A15 Mo3Ga [Pm-3n], +0.75% uniaxial deformation along [001] by PBE → atomic volume 15.4 Å³/atom; vs experimental value: unstrained Mo3Ga (Pm-3n): volume 15.06 Å³/atom (30 K, diffraction)
NbTiS4 [P-6m2] by LDA → theoretical electronic band gap 0.00 eV